{"compound": "orthorhombic BNSc3", "space_group": "Imm2", "method": "r2SCAN", "volume [Å³/atom]": 15.8}
{"compound": "orthorhombic Ba2Pb", "space_group": "Pnma", "method": "r2SCAN", "volume [Å³/atom]": 45.3}
{"compound": "rhombohedral Cl12Cs3Ge3In", "space_group": "R3m", "method": "r2SCAN+rVV10", "volume [Å³/atom]": 31.6}
{"compound": "triclinic Br4ClO3Y", "space_group": "P-1", "method": "r2SCAN+rVV10", "volume [Å³/atom]": 22.5}
{"compound": "rhombohedral ordered Ga0.5Al0.5F3", "space_group": "R-3", "method": "r2SCAN+rVV10", "volume [Å³/atom]": 10.7}
{"compound": "CsPb2Ta3O10", "space_group": "P4/mmm", "method": "HSE06", "volume [Å³/atom]": 15.2}
{"compound": "tetragonal ordered Na0.5Li0.5F", "space_group": "P-4m2", "method": "r2SCAN+rVV10", "volume [Å³/atom]": 12.6}
{"compound": "ThCr2Si2-type Ir2Si2Y", "method": "PBEsol", "volume [Å³/atom]": 16.1, "experiment": "Ir2Si2Y (P4/nmm): volume = 16.12 Å³/atom (293 K, diffraction)"}